Calculated properties

AlPS2Se2 (P1)
functional: r2SCAN
cell volume per atom: 24.9 A^3/atom

UCoGa5 (P4/mmm)
functional: r²SCAN+rVV10
cell volume per atom: 16.5 A^3/atom
experiment: volume = 17.24 Å³/atom (diffraction)

MoIr3 (P63/mmc)
functional: MACE-MPA-0 (machine-learned potential)
cell volume per atom: 14.5 A^3/atom
experiment: volume = 14.29 Å³/atom (diffraction)

bilayer nickelate La326, under 4 GPa
functional: PBEsol
cell volume per atom: 13.0 A^3/atom
experiment: La3Ni2O6 (I4/mmm) at ambient pressure: volume = 13.83 Å³/atom (298 K, diffraction)

KCu4S3 (P4/mmm), -2% biaxial strain in the (001) plane
functional: HSE06
cell volume per atom: 17.4 A^3/atom

In4N2PAs (Cm)
functional: MACE-MPA-0 (machine-learned potential)
cell volume per atom: 21.2 A^3/atom

Mn2SeTe (Pmmn), +2% biaxial strain in the (001) plane
functional: r2SCAN
remark: not the ground state
cell volume per atom: 23.5 A^3/atom

hexagonal CuNb$_{2}$ (P6$_{3}$/mmc, no. 194)
functional: r2SCAN
cell volume per atom: 16.0 A^3/atom

monoclinic VNb$_{3}$As$_{4}$Te$_{4}$ (C2, no. 5)
functional: SevenNet-l3i5 (machine-learned potential)
cell volume per atom: 20.8 A^3/atom

tetragonal Zn$_{2}$Au$_{4}$MnMg (P4/mmm, no. 123)
functional: PBEsol
cell volume per atom: 15.8 A^3/atom

orthorhombic PdHf (Pmma, no. 51)
functional: PBEsol
cell volume per atom: 17.5 A^3/atom

trigonal Sn$_{3}$Ge$_{2}$Si$_{7}$ (P3m1, no. 156), (11-20) in-plane biaxial strain of +1%
functional: MACE-MPA-0 (machine-learned potential)
cell volume per atom: 24.7 A^3/atom

tetragonal NiMo$_{2}$ (I4/mcm, no. 140), (001) in-plane biaxial strain of +1.6%
functional: SOGGA
cell volume per atom: 13.8 A^3/atom

orthorhombic Pd$_{7}$Fe$_{2}$ (Fmmm, no. 69), ferromagnetic (010) planes stacked antiferromagnetically
functional: PBEsol
cell volume per atom: 14.0 A^3/atom

rhombohedral Ag$_{2}$TeCl$_{6}$ (R-3, no. 148), R-3 chemical order, 33% hetero-pairs
functional: r²SCAN+D3(BJ)
remark: doubtful: a label or description may not fit the structure that was computed
cell volume per atom: 24.8 A^3/atom

tetragonal Mn$_{6}$HgTe$_{7}$ (I-4m2, no. 119)
functional: MACE-MPA-0 (machine-learned potential)
cell volume per atom: 33.6 A^3/atom

orthorhombic ordered In$_{0.25}$Al$_{0.75}$As (Fmm2, no. 42)
functional: PET-OMat-S+D3(BJ) (machine-learned potential)
cell volume per atom: 24.0 A^3/atom

monoclinic XeF$_{3}$ (P2$_{1}$/c, no. 14)
functional: HSE06+D3
cell volume per atom: 19.9 A^3/atom

1T-tantalum ditelluride (P-3m1, no. 164)
functional: optB88-vdW
cell volume per atom: 27.8 A^3/atom
experiment: TaTe2 (C2/m): volume = 26.32 Å³/atom (diffraction)

tetragonal ordered Mg$_{0.4}$Hg$_{0.6}$S (I-4m2, no. 119)
functional: WC
cell volume per atom: 23.9 A^3/atom

rhombohedral B$_{5}$AlN$_{4}$P$_{2}$ (R3, no. 146)
functional: r2SCAN
cell volume per atom: 9.0 A^3/atom

tetragonal PdPtCoSi$_{3}$ (P4mm, no. 99)
functional: PBEsol
cell volume per atom: 12.8 A^3/atom

Rb2MgIBr3 (Immm), at 3 GPa
functional: PET-MAD-S 1.6+D3(BJ) (machine-learned potential)
cell volume per atom: 32.5 A^3/atom

monoclinic GaAlY$_{2}$ScN$_{5}$ (Cm, no. 8)
functional: HSE06
cell volume per atom: 13.9 A^3/atom